compound & space group & case & method & result & experimental value \\
\hline
NiAl$_{5}$ & #123 & - & r²SCAN & unit cell dimension a 2.787 angstrom; cell parameter along the c axis 11.22 angstrom; calculated density 3.690 g/cm^3; ⟨d$_{NN}$⟩ 2.635 angstrom & - \\
2H-LiNbS$_{2}$ & #194 & -1% axial strain in the [0001] direction & PBEsol & unit cell dimension a 3.335 angstrom; cell parameter along the c axis 12.72 angstrom; calculated density 4.442 g/cm^3; ⟨d$_{NN}$⟩ 2.487 angstrom; min. Nb–1NN distance 2.476 angstrom; maximum first-shell Nb–neighbour separation r$_{max}$ 2.476 angstrom & unstrained LiNbS2 (P63/mmc): a = 3.331, c = 12.9 Å (diffraction) \\
CuAu-type NaBi & - & - & PBEsol & unit cell dimension a 3.364 angstrom; cell parameter along the c axis 4.899 angstrom; calculated density 6.950 g/cm^3; ⟨d$_{NN}$⟩ 3.364 angstrom & a = 3.467, c = 4.82 Å (tetragonal), density = 6.65 g/cm³ (X-ray) \\
Al2PSb & P3m1 & - & PBEsol & unit cell dimension a 4.095 angstrom; cell parameter along the c axis 6.773 angstrom; calculated density 3.490 g/cm^3; ⟨d$_{NN}$⟩ 2.452 angstrom; min. Al–1NN distance 2.379 angstrom; maximum first-shell Al–neighbour separation r$_{max}$ 2.664 angstrom & - \\
beta-silicon carbide & - & pressurized to 20 GPa & PBEsol & unit cell dimension a 4.245 angstrom; calculated density 3.482 g/cm^3; ⟨d$_{NN}$⟩ 1.838 angstrom; min. C–1NN distance 1.838 angstrom; maximum first-shell C–neighbour separation r$_{max}$ 1.838 angstrom; ΔV/V$_{0}$ -7.497 % & SiC (β zincblende, F-43m) at ambient pressure: a = 4.359 Å (high-purity); SiC (β, fcc, F-43m) at ambient pressure: density = 3.17 g/cm³ \\
CsCl-type TiRu & - & - & PBEsol & unit cell dimension a 3.044 angstrom; calculated density 8.766 g/cm^3; ⟨d$_{NN}$⟩ 2.636 angstrom; min. Ti–1NN distance 2.636 angstrom; maximum first-shell Ti–neighbour separation r$_{max}$ 2.636 angstrom & a = 3.06 Å (CsCl type) \\
TiP-type zirconium monoarsenide & #194 & (0001) plane strained biaxially by +2% & PBEsol & unit cell dimension a 3.857 angstrom; cell parameter along the c axis 12.60 angstrom; calculated density 6.801 g/cm^3; ⟨d$_{NN}$⟩ 2.696 angstrom; min. Zr–1NN distance 2.663 angstrom; maximum first-shell Zr–neighbour separation r$_{max}$ 2.795 angstrom & unstrained ZrAs (P63/mmc): a = 3.805 Å (powder X-ray diffraction) \\
zinc-blende indium phosphide & - & - & PBEsol & unit cell dimension a 5.874 angstrom; calculated density 4.779 g/cm^3; ⟨d$_{NN}$⟩ 2.543 angstrom; mean nearest-neighbour (NN) distance of indium for a coordination number of 4 2.543 angstrom & a = 5.869 Å (cubic), density = 4.79 g/cm³ (theoretical density) \\
B1 lithium fluoride & - & (111) plane strained biaxially by +1% & PBEsol & unit cell dimension a 4.024 angstrom; calculated density 2.644 g/cm^3; ⟨d$_{NN}$⟩ 2.012 angstrom; min. F–1NN distance 2.012 angstrom; maximum first-shell F–neighbour separation r$_{max}$ 2.012 angstrom; ε$_{⊥}$ (normal to the (111) plane) -0.425 % & unstrained LiF (cubic, Fm-3m): density = 2.64 g/cm³ (298 K); unstrained LiF (fcc, Fm-3m): a = 3.99 Å (0 K, extrapolated from room temperature to static limit, zero-point motion removed) \\
B1 rubidium hydride & - & - & PBEsol & unit cell dimension a 5.927 angstrom; calculated density 2.759 g/cm^3; ⟨d$_{NN}$⟩ 2.964 angstrom; mean nearest-neighbour (NN) distance of rubidium for a coordination number of 6 2.964 angstrom & a = 6.037 Å (rock salt, X-ray diffraction), density = 2.6 g/cm³ (rock salt, direct determination) \\
TiTa$_{2}$Ru$_{3}$ & #123 & - & r²SCAN & unit cell dimension a 3.070 angstrom; cell parameter along the c axis 9.750 angstrom; calculated density 12.88 g/cm^3; ⟨d$_{NN}$⟩ 2.698 angstrom & - \\
ordered In$_{0.5}$Al$_{0.5}$P & #156 & (0001) plane strained biaxially by -0.8% & PBEsol & unit cell dimension a 3.967 angstrom; cell parameter along the c axis 6.615 angstrom; calculated density 3.752 g/cm^3; ⟨d$_{NN}$⟩ 2.405 angstrom; min. In–1NN distance 2.490 angstrom; maximum first-shell In–neighbour separation r$_{max}$ 2.545 angstrom & - \\
TiSiC$_{2}$ & #160 & (0001) plane strained biaxially by -1% & PBEsol & unit cell dimension a 3.142 angstrom; cell parameter along the c axis 16.09 angstrom; calculated density 3.621 g/cm^3; ⟨d$_{NN}$⟩ 1.924 angstrom; min. C–1NN distance 1.903 angstrom; maximum first-shell C–neighbour separation r$_{max}$ 2.073 angstrom & - \\
GaBPSb & #156 & pressurized to 6 GPa & PBEsol & unit cell dimension a 3.667 angstrom; cell parameter along the c axis 6.158 angstrom; calculated density 5.401 g/cm^3; ⟨d$_{NN}$⟩ 2.111 angstrom; min. P–1NN distance 1.953 angstrom; maximum first-shell P–neighbour separation r$_{max}$ 1.953 angstrom & - \\
ordered In$_{0.5}$Ga$_{0.5}$P & #156 & +3.6% axial strain in the [0001] direction & PBEsol & unit cell dimension a 3.956 angstrom; cell parameter along the c axis 6.829 angstrom; calculated density 4.422 g/cm^3; ⟨d$_{NN}$⟩ 2.433 angstrom; min. Ga–1NN distance 2.404 angstrom; maximum first-shell Ga–neighbour separation r$_{max}$ 2.419 angstrom & - \\
C49-titanium disilicide & - & - & PBEsol & unit cell dimension a 3.517 angstrom; b-axis lattice constant 13.35 angstrom; cell parameter along the c axis 3.556 angstrom; calculated density 4.139 g/cm^3; ⟨d$_{NN}$⟩ 2.486 angstrom & density = 3.85 g/cm³ (C49, X-ray); TiSi2 (Cmcm): a = 3.55, b = 13.49, c = 3.55 Å (film, X-ray diffraction, on the paper's own axes) \\
ordered Mg$_{0.5}$Hg$_{0.5}$S & #115 & - & PBEsol & unit cell dimension a 4.112 angstrom; cell parameter along the c axis 5.651 angstrom; calculated density 5.022 g/cm^3; ⟨d$_{NN}$⟩ 2.472 angstrom; min. S–1NN distance 2.447 angstrom; maximum first-shell S–neighbour separation r$_{max}$ 2.544 angstrom & - \\
molybdenum & #229 & - & PBEsol & unit cell dimension a 3.131 angstrom; calculated density 10.38 g/cm^3; ⟨d$_{NN}$⟩ 2.712 angstrom; mean nearest-neighbour (NN) distance of molybdenum for a coordination number of 8 2.712 angstrom & a = 3.14 Å (bcc, 298 K), density = 10220 kg/m³ (>99% pure) \\
RbO$_{3}$Br & #160 & (0001) plane strained biaxially by +0.5% & r²SCAN & unit cell dimension a 6.227 angstrom; cell parameter along the c axis 8.023 angstrom; calculated density 3.946 g/cm^3; ⟨d$_{NN}$⟩ 1.951 angstrom; min. Rb–1NN distance 3.063 angstrom; maximum first-shell Rb–neighbour separation r$_{max}$ 3.154 angstrom & unstrained RbO3Br (R3m): a = 6.218, c = 8.099 Å (298 K, X-ray powder diffraction) \\
zinc-blende beryllium sulfide & - & -1.5% axial strain in the [111] direction & PBEsol & unit cell dimension a 4.821 angstrom; calculated density 2.435 g/cm^3; ⟨d$_{NN}$⟩ 2.075 angstrom; min. S–1NN distance 2.075 angstrom; maximum first-shell S–neighbour separation r$_{max}$ 2.092 angstrom; mean transverse normal strain 0.266 % & unstrained BeS (cubic, F-43m): density = 2.36 g/cm³ (298 K); unstrained BeS (zincblende, F-43m): a = 4.85 Å (298 K) \\
shandite-type Ni$_{3}$Sn$_{2}$S$_{2}$ & #166 & - & PBEsol & unit cell dimension a 5.425 angstrom; cell parameter along the c axis 13.02 angstrom; calculated density 7.168 g/cm^3; ⟨d$_{NN}$⟩ 2.315 angstrom; min. S–1NN distance 2.163 angstrom; maximum first-shell S–neighbour separation r$_{max}$ 2.163 angstrom & a = 5.465, c = 13.196 Å (powder X-ray diffraction), density = 6.97 g/cm³ (rhombohedral, calculated from X-ray cell) \\
InAl$_{2}$NAs$_{2}$ & #119 & (001) plane strained biaxially by +1% & r²SCAN & unit cell dimension a 3.862 angstrom; cell parameter along the c axis 15.48 angstrom; calculated density 4.785 g/cm^3; ⟨d$_{NN}$⟩ 2.265 angstrom; min. In–1NN distance 2.563 angstrom; maximum first-shell In–neighbour separation r$_{max}$ 2.563 angstrom & - \\
rock-salt magnesium sulfide & #225 & pressurized to 15 GPa & PBEsol & unit cell dimension a 4.939 angstrom; calculated density 3.107 g/cm^3; ⟨d$_{NN}$⟩ 2.470 angstrom; min. Mg–1NN distance 2.470 angstrom; maximum first-shell Mg–neighbour separation r$_{max}$ 2.470 angstrom; ΔV/V$_{0}$ -13.24 % & MgS (Fm-3m) at ambient pressure: density = 2.68 g/cm³ (pycnometry); MgS (cubic, Fm-3m) at ambient pressure: a = 5.2 Å (298 K) \\
LuIn$_{3}$ & #221 & - & PBEsol & unit cell dimension a 4.523 angstrom; calculated density 9.324 g/cm^3; ⟨d$_{NN}$⟩ 3.198 angstrom & a = 4.553 Å (diffraction) \\